{"compound": "MoB", "space_group": "C2/c", "system": "Co substituting for Mo, 1 in 14", "method": "r2SCAN", "lattice parameter a [Å]": 3.140, "lattice constant b [Å]": 8.443, "lattice parameter c [Å]": 3.067, "avg. dopant–NN distance (7 neighbors) [Å]": 2.262, "volume change per atom [%]": -1.281}
{"compound": "ordered Hf₀.₂Zr₀.₈Zn", "space_group": "P4/mmm, no. 123", "system": "Ta atom occupying a Hf lattice site, 1 in 4", "method": "r2SCAN", "lattice parameter a [Å]": 3.308, "lattice parameter c [Å]": 16.54, "avg. dopant–NN distance (8 neighbors) [Å]": 2.798, "volume change per atom [%]": -0.608}
{"compound": "Ni2In-type MnCoGe", "system": "Fe atom occupying a Mn lattice site, 16.7% Fe", "method": "r2SCAN", "lattice parameter a [Å]": 4.073, "lattice parameter c [Å]": 5.248, "avg. dopant–NN distance (14 neighbors) [Å]": 2.673, "volume change per atom [%]": -1.176}
{"compound": "Al6 Co2 Ni3 Pt1", "space_group": "P2/m, no. 10", "method": "r2SCAN", "lattice parameter a [Å]": 6.391, "lattice constant b [Å]": 2.935, "lattice parameter c [Å]": 8.143, "mass density [g/cm^3]": 7.410, "mean nearest-neighbor separation [Å]": 2.474, "angle β between the conventional lattice vectors a and c [°]": 107.2}
{"compound": "Ag1 N1 Ti2 Zr1", "space_group": "P4/mmm, no. 123", "system": "Hf atom occupying a Zr lattice site, 12.5% Hf", "method": "r2SCAN", "lattice parameter a [Å]": 4.152, "lattice parameter c [Å]": 4.444, "avg. dopant–NN distance (2 neighbors) [Å]": 2.199, "volume change per atom [%]": -0.191}
{"compound": "In3Ga3PAs5", "space_group": "Pm", "method": "r2SCAN", "lattice parameter a [Å]": 5.856, "lattice constant b [Å]": 4.134, "lattice parameter c [Å]": 12.42}
{"compound": "LiIrGa2", "space_group": "Fm-3m", "method": "PBEsol", "lattice parameter a [Å]": 6.017, "measured": "a = 6.004 Å (diffraction)"}
{"compound": "Co3 Fe1 Ni12", "space_group": "P4/mmm, no. 123", "method": "r2SCAN", "lattice parameter a [Å]": 3.482, "lattice parameter c [Å]": 14.10}
{"compound": "6H-ZnS", "space_group": "P63mc", "method": "r2SCAN", "lattice parameter a [Å]": 3.805, "lattice parameter c [Å]": 18.69, "measured": "a = 3.824 Å (6H)"}
{"compound": "Cd3Hg3S5Se", "space_group": "P1", "system": "Al substituting for Hg (site 1 of 3), 1 in 9", "method": "r2SCAN", "lattice parameter a [Å]": 4.204, "lattice constant b [Å]": 8.407, "lattice parameter c [Å]": 9.340, "avg. dopant–NN distance (4 neighbors) [Å]": 2.288, "volume change per atom [%]": -0.654}
{"compound": "Ag3 Pt1", "space_group": "Pm3̄m, no. 221", "system": "Zn atom occupying a Pt lattice site, 1 in 8", "method": "r2SCAN", "lattice parameter a [Å]": 4.048, "avg. dopant–NN distance (12 neighbors) [Å]": 2.852, "volume change per atom [%]": -0.282}
{"compound": "Al2 B1 Ga1 N4", "space_group": "I4̄, no. 82", "method": "r2SCAN", "lattice parameter a [Å]": 4.229, "lattice parameter c [Å]": 8.379, "mass density [g/cm^3]": 4.222, "mean nearest-neighbor separation [Å]": 1.729, "minimum distance between any two atoms [Å]": 1.625}
{"compound": "IrCuAl2", "space_group": "Cmme", "method": "r2SCAN", "lattice parameter a [Å]": 5.070, "lattice constant b [Å]": 8.058, "lattice parameter c [Å]": 5.204, "mass density [g/cm^3]": 9.676, "mean nearest-neighbor separation [Å]": 2.543, "minimum distance between any two atoms [Å]": 2.535, "measured": "a = 5.065 Å (X-ray powder diffraction, on the paper's own axes)"}
{"compound": "Co3 Ge2 Sr1", "space_group": "P6/mmm, no. 191", "system": "Ir atom occupying a Co lattice site, 1 in 18", "method": "r2SCAN", "lattice parameter a [Å]": 5.484, "lattice parameter c [Å]": 3.542, "avg. dopant–NN distance (4 neighbors) [Å]": 2.468, "volume change per atom [%]": 0.943}
{"compound": "Al1 N6 Sc5", "space_group": "Pmmm, no. 47", "method": "r2SCAN", "lattice parameter a [Å]": 3.126, "lattice constant b [Å]": 4.463, "lattice parameter c [Å]": 9.373}
{"compound": "La2 Ru5 Si4", "space_group": "Fmmm, no. 69", "system": "Au atom occupying a Ru lattice site (site 2 of 3), 20% Au", "method": "r2SCAN", "lattice parameter a [Å]": 5.814, "lattice constant b [Å]": 9.968, "lattice parameter c [Å]": 13.59, "avg. dopant–NN distance (4 neighbors) [Å]": 2.528, "volume change per atom [%]": 1.742}